DFT results

Within SevenNet-0 (machine-learned potential), Sn7Si (P3m1) (+0.75% biaxial strain in the (0001) plane) is found to have a strain energy Es of 0.761 meV per atom and a mean in-plane stress (negative in compression) of 0.468 GPa.
Within HSE06@PBE, ordered Ge0.5Si0.5O2 (C222_1) (+1% [001] uniaxial strain) is found to have a calculated band gap Eg of 6.14 eV.
Al2NP (P3m1) was studied in PBE, where its ΔHf equals -0.68 eV/atom.
Within MACE-MPA-0 (machine-learned potential), Cr2Ti4HfN7 (R3m) is found to have a bulk modulus K of 230 GPa.
Within PBE, BaLiB3S6 (Cc) (+1% equibiaxial strain in (001)) is found to have a strain energy Es of 0.611 meV per atom and a mean in-plane stress (negative in compression) of 0.423 GPa.
Within PBEsol, ordered Hg0.25Zn0.75Se (P3m1) is found to have a volume of 23.9 Å³/atom.
Ru2Sr3S7 (C2/m) (under 1 GPa) was studied in PBEsol, where its volume equals 20.5 Å³/atom.
Experiment gives MoSi2 (I4/mmm) a volume of 13.42 Å³/atom (diffraction). Within SevenNet-l3i5 (machine-learned potential), hexagonal MoSi2 is found to have a volume of 13.6 Å³/atom.
HgCaSb (P-62m) was studied in PBEsol, where its volume equals 27.1 Å³/atom.
VNb3O8 (Cmmm) was studied in LAK, where its DOS within ~0.4 eV of EF equals 0.239 states/eV per atom, its DOS spin polarization near EF equals 71.80 % and its largest atomic spin magnetic moment equals 2.219 μ_B.
montroydite (HgO) (Pnma) (+1.5% shear strain between [001] and [100]) was studied in PBEsol+D3(BJ), where its calculated minimum direct energy gap equals 1.430 eV.
Within r2SCAN, BiMn2Lu2O7 (Cmc2_1) is found to have a calculated gap between occupied and unoccupied bands at the sampled k-points (may overestimate the band gap, reported as 0 below 0.1 eV) of 0.00 eV.
InLi7O4 (C2/m) was studied in PBE, where its D_calc equals 2.391 g/cm³, its mean nearest-neighbour distance equals 1.870 Å, its a equals 7.096 Å, its b equals 5.970 Å, its unit cell dimension c equals 7.458 Å and its interaxial angle β in the conventional cell equals 90.42 °.
Within PBE+D3(BJ), Hg6S5Se (P3m1) is found to have a volume of 26.5 Å³/atom.
NbFeBa2O6 (P4/mmm) (biaxially strained by +2% in the (001) plane, cell otherwise fixed) was studied in PET-OMat-S (machine-learned potential), where its strain energy Es equals 11.84 meV per atom and its mean in-plane stress (negative in compression) equals 6.413 GPa.
ordered ScTa0.5Nb0.5Se3 (R3) was studied in LDA, where its DOS within ~0.2 eV of EF equals 0.517 states/eV per atom.